Calculated properties

villiaumite (sodium fluoride) / DFT-PBE / cell volume per atom 12.9 A^3/atom; vs measured: volume 12.49 Å³/atom (341 K, diffraction)
HfZrSn2Si4O16 (space group P-4m2, tetragonal) / MACE-MPA-0 (machine-learned potential) / cell volume per atom 11.1 A^3/atom
ordered W0.75Mo0.25S2 (space group Cm, monoclinic) / PBE+D3(BJ) / cell volume per atom 17.3 A^3/atom
ordered Sn0.25Ge0.75 (space group R3m, rhombohedral) / DFT-PBEsol / cell volume per atom 25.8 A^3/atom
ordered Mg0.75Zn0.25O (space group Pm-3m, cubic) / DFT-PBE / cell volume per atom 9.8 A^3/atom
ordered Al0.75Ga0.25N (space group Cm, monoclinic) / PET-OMAD-S (machine-learned potential) / cell volume per atom 10.7 A^3/atom
InGaSbBi (space group R3m, rhombohedral) / PET-MAD-S 1.6 (machine-learned potential) / cell volume per atom 33.7 A^3/atom
EuTiO3 (space group I4/mcm) / MACE-MPA-0 (machine-learned potential) / cell volume per atom 12.2 A^3/atom; vs measured: EuTiO3 (Pm-3m): volume 11.91 Å³/atom (diffraction)
β-magnesium chloride (space group P-3m1, trigonal) / PBE+D3(BJ) / cell volume per atom 22.1 A^3/atom; vs measured: volume 22.68 Å³/atom (diffraction)
LaYTa2O8 (space group Cm, monoclinic) / SevenNet-0 (machine-learned potential) / cell volume per atom 16.3 A^3/atom
Hf3Zr3C2N4 (space group Pm) / DFT-PBEsol / cell volume per atom 11.9 A^3/atom
WTiO4 (space group Imm2, orthorhombic) / PET-OMat-S (machine-learned potential) / cell volume per atom 18.9 A^3/atom